Calculated properties

Within hybrid DFT (HSE06), a (100)-oriented orthorhombic Pb3Sn2Se5 surface (Immm) (thickness t = 8.5 Å) is found to have a theoretical smallest direct gap of 1.533 eV.

a (11-20)-oriented trigonal Ba2CdZnO2S2 surface (P3m1) (thickness t = 6.1 Å) was studied in HISS, where its theoretical smallest direct gap equals 3.777 eV.

a (010)-oriented monoclinic InAl2Sb3 surface (Cc) (thickness t = 20.0 Å) was studied in r2SCAN+D3(BJ), where its theoretical smallest direct gap equals 1.200 eV.

Within PBEsol+D3, a (10-10)-oriented hexagonal InAl2P2As surface (P63mc) (thickness t = 10.4 Å) is found to have a theoretical smallest direct gap of 0.911 eV.

a (010)-oriented orthorhombic Cd4HgSeTe4 surface (Imm2) (thickness t = 11.4 Å) was studied in HSE12, where its theoretical smallest direct gap equals 1.771 eV.

Within WC, wurtzite CdSe (P63mc) is found to have a theoretical smallest direct gap of 0.451 eV. Experimentally, it has a band gap of 1.8 eV (0 K).

Within DFT (PBEsol), a (100)-oriented monoclinic HgC4N2H4Br2 surface (C2/m) (thickness t = 17.9 Å) is found to have a theoretical smallest direct gap of 2.047 eV.

a (110)-oriented monoclinic Rb2TeO2F4 surface (C2/m) (thickness t = 5.2 Å) was studied in HISS, where its theoretical smallest direct gap equals 6.266 eV.

a (100)-oriented orthorhombic Ag2ClBr surface (Fmm2) (thickness t = 16.8 Å) was studied in N12-SX, where its theoretical smallest direct gap equals 2.681 eV.

orthorhombic Zr2TiGeO8 (Imm2) was studied in HISS, where its theoretical smallest direct gap equals 4.632 eV.

Within hybrid DFT (HSE06), a (001)-oriented monoclinic NaSO2 surface (P2/c) (thickness t = 5.8 Å) is found to have a theoretical smallest direct gap of 3.804 eV.

Within hybrid DFT (HSE06), the (11-20) surface of CdZn2Se2Te (P3m1) (8.4 Å film) is found to have a theoretical smallest direct gap of 2.479 eV.

Within DFT (PBEsol), a (101)-oriented tetragonal PbSnSe2 surface (P4/nmm) (thickness t = 8.0 Å) is found to have a theoretical smallest direct gap of 0.736 eV.

Within hybrid DFT (HSE06), a (11-20)-oriented trigonal Hf2ZrSiC4 surface (P3m1) (thickness t = 7.0 Å) is found to have a theoretical smallest direct gap of 1.596 eV.

The (001) surface of Ba2Se3 (P-1) (13.0 Å film) was studied in DFT (LDA), where its theoretical smallest direct gap equals 1.715 eV.

Within HSE06+D3(BJ), a 2D sheet of monoclinic BiIn3Te6 (P21/m) (1L) is found to have a theoretical smallest direct gap of 0.980 eV.

Within N12, a (110)-oriented tetragonal Cs4TlCl5 surface (I4) (thickness t = 7.6 Å) is found to have a theoretical smallest direct gap of 3.813 eV.

A (010)-oriented slab of CaMgO2 (calcium magnesium oxide) (slab thickness of about 9 Å) was studied in DFT (PBEsol), where its theoretical smallest direct gap equals 3.179 eV.

Within DFT (r2SCAN), orthorhombic SrAu2SiSe4 (I222) is found to have a theoretical smallest direct gap of 1.647 eV.

A 2D sheet of monoclinic MoO2Cl2 (molybdenum dioxydichloride) (Cc) (1L) was studied in DFT (LDA), where its theoretical smallest direct gap equals 2.153 eV.

a (100)-oriented tetragonal RbLiCl2 surface (P4/nmm) (thickness t = 11.8 Å) was studied in WC, where its theoretical smallest direct gap equals 4.898 eV.

A 2D sheet of monoclinic In2ZrSe3 (P21/m) (1L) was studied in sX-LDA, where its theoretical smallest direct gap equals 0.624 eV.

Within HISS, a (11-20)-oriented rhombohedral SnGe4SSe4 surface (R3m) (thickness t = 3.9 Å) is found to have a theoretical smallest direct gap of 1.754 eV.

The (100) surface of RbAgI2 (I-4m2) (9.0 Å film) was studied in DFT (LDA), where its theoretical smallest direct gap equals 2.226 eV.

Within TPSS, the (010) surface of SrN6 (Fddd) (11.5 Å film) is found to have a theoretical smallest direct gap of 3.898 eV.

Within r2SCAN+D3(BJ), trigonal SbTeBr (P3m1) is found to have a theoretical smallest direct gap of 1.009 eV.

Within hybrid DFT (HSE06), a (100)-oriented monoclinic CuIrS2 surface (C2/m) (thickness t = 11.7 Å) is found to have a theoretical smallest direct gap of 1.822 eV.

Within hybrid DFT (HSE06), a (311)-oriented α-tin surface (9.9 Å film with H-terminated surfaces) is found to have a theoretical smallest direct gap of 1.279 eV. Measurements on bulk Sn (Fd-3m) find a band gap of 0 eV (at an unstated temperature).

Within HISS, a (100)-oriented orthorhombic Ag2S3 surface (Fdd2) (thickness t = 6.0 Å) is found to have a theoretical smallest direct gap of 2.370 eV.

Within hybrid DFT (HSE06), a (110)-oriented tetragonal BeGeSb2 surface (I-42d) (thickness t = 10.3 Å) is found to have a theoretical smallest direct gap of 0.822 eV.

a (11-20)-oriented rhombohedral InGa3P3As surface (R3m) (thickness t = 4.0 Å) was studied in hybrid DFT (HSE06), where its theoretical smallest direct gap equals 2.639 eV.

Within hybrid DFT (HSE06), a (100)-oriented orthorhombic GaAl4AsSb4 surface (Imm2) (thickness t = 6.4 Å) is found to have a theoretical smallest direct gap of 0.837 eV.